Crystal; Symmetry; Method; Result; observed
F6K4O2; P-1; DFT-r2SCAN; "smallest oxygen–oxygen separation d_min 1.14 Å; O–F nearest-neighbor distance 1.98 Å; K–F nearest-neighbor distance 2.57 Å"; -
Al4CaW2; I4/mmm; DFT-r2SCAN; "absorptive part of the interband relative permittivity at 3 eV 11; absorptive part of the interband relative permittivity at 5 eV 14"; -
InGaMoO6; P42nm; DFT-r2SCAN; "average In Bader charge 2.04 e; average Ga Bader charge 2.06 e; average Mo Bader charge 2.92 e; average O Bader charge -1.17 e"; -
ClI5PaRb2; I4mm; r2SCAN+rVV10; calculated energy band gap 1.17 eV; -
MoTi4V2; R-3m; DFT-r2SCAN; magnetization M 0.00 μB/atom; -
Co2TaTe6; C2/m; r2SCAN+rVV10; "Drude plasma energy ħΩ_p 1.58 eV; Fermi velocity vF (rms) 3.34 ×10⁵ m/s; ρλ 69.7 ×10⁻¹⁶ Ω m²; plasma frequency along the direction where it is lowest 1.01 eV; largest principal plasma frequency 2.16 eV; ρλ product along the best axis 39.0 ×10⁻¹⁶ Ω m²"; -
KPaTiO5; C2/c; DFT-r2SCAN; "energy above the convex hull 34 meV per atom; atomization energy per atom 6.60 eV atom⁻¹; crystallographic density Dx 4.92 g/cm3; SOC-corrected formation energy -3.355 eV atom⁻¹"; -
NiV2O6·4H2O; C2/c; r2SCAN+U; calculated min. direct gap 2.86 eV; -
Au14GaGe; Amm2; DFT-r2SCAN; "main component Vzz of the EFG tensor at Ga -1.94 ×10²¹ V/m²; EFG asymmetry parameter η at the Ga site 0.12; absolute value of eQV_zz/h at the gallium nucleus 8.01 MHz; max. NQR freq. (Ga) 4.01 MHz; main component Vzz of the EFG tensor at Ge 1.76 ×10²¹ V/m²; EFG asymmetry parameter η at the Ge site 0.14"; -
Al2Mg15Sr2; R-3m; DFT-r2SCAN; mean atomic volume 24.8 Å^3/atom; -
SrMo2Ge2C; P4/mmm; DFT-r2SCAN; "colour parameter L* 76; a* value 0.00; color parameter b* 6; CIELAB chroma C* 6"; -
Ba3PdSr2; Immm; DFT-r2SCAN; "elastic stiffness constant C11 23.3 GPa; elastic stiffness constant C12 8.7 GPa; elastic stiffness constant C13 3.5 GPa; elastic stiffness constant C22 24.9 GPa; elastic stiffness constant C23 8.3 GPa; elastic stiffness constant C33 23.0 GPa"; -
Br4C6O2Rb; P2_12_12_1; DFT-HSE06; max abs(m) in O atomic spheres 0.13 Bohr magnetons; -
cubic cesium germanium tribromide; Pm-3m; r2SCAN+rVV10; splitting of the top two valence bands 2.25 eV; -
Cu2GeS2Se; Imm2; DFT-r2SCAN; "EF-referenced center of mass of the occupied Se 4p partial DOS -4.52 eV; sulfur 3p occupation number per atom 4.8; EF-referenced center of mass of the occupied S 3p partial DOS -4.63 eV"; -
FeLi2O8S2; P2_1/c; r2SCAN+U; "density of states effective mass for electrons 32 m_0; conduction-band effective DOS at 300 K 4.6e+21 cm⁻³; energy offset of the next same-spin conduction band 0.18 eV; valence-band density-of-states effective mass 26 m_0; hole effective density of states (Nv) at 300 K 3.4e+21 cm⁻³; ΔE to next VB (same spin) 1.35 eV"; -
Li2N4NpPa; I-4m2; r2SCAN shifted to the HSE06 gap; "ordinary index no at 589 nm (E ⊥ c) 3.13; RI at 589 nm (along c) 2.92"; -
BaTm2CuO5; Pnma; r2SCAN+U; "mean atoms-in-molecules (AIM) basin volume for Ba 22.1 Å^3; mean atoms-in-molecules (AIM) basin volume for Tm 11.8 Å^3; mean atoms-in-molecules (AIM) basin volume for Cu 9.5 Å^3; mean atoms-in-molecules (AIM) basin volume for O 12.6 Å^3"; -
PdSeO3 (palladium selenite); Pnma; DFT-HSE06; calculated energy band gap 2.83 eV; PdSeO3 (P21/m): optical gap 2.71 eV (nanostructure, 2 layers, UV-vis absorption)
F6KPbRb; P-31c; DFT-r2SCAN; E_f -2.60 eV atom⁻¹; -
B6Dy2Ru; Pbam; DFT-r2SCAN; "unscreened intraband plasma energy 1.69 eV; smallest principal value of unscreened ħω_p 1.28 eV; lowest-energy plasmon 19.83 eV; absorptance averaged over the solar spectrum in the opaque limit 54 %; visible light transmission (VLT) through a 10 nm film 23 %; width of the hyperbolic region 0.00 eV"; -
AgAuSn6; R-3; DFT-r2SCAN; "Ag 4d contribution to N(EF) in states per eV per Ag atom 0.049; Au 5d contribution to N(EF) in states per eV per Au atom 0.079; Sn 5s contribution to N(EF) in states per eV per Sn atom 0.088; Sn 5p contribution to N(EF) in states per eV per Sn atom 0.43"; -
Sc4GeC2; Cmcm; DFT-r2SCAN; "average Sc Bader charge 1.59 e; average Ge Bader charge -1.91 e; average C Bader charge -2.22 e"; -
Hf4In3Nb; P4/mmm; DFT-r2SCAN; "Hf 5d contribution to N(EF) in states per eV per Hf atom 0.68; Nb 4d contribution to N(EF) in states per eV per Nb atom 0.63; In 5s contribution to N(EF) in states per eV per In atom 0.037; In 5p contribution to N(EF) in states per eV per In atom 0.20"; -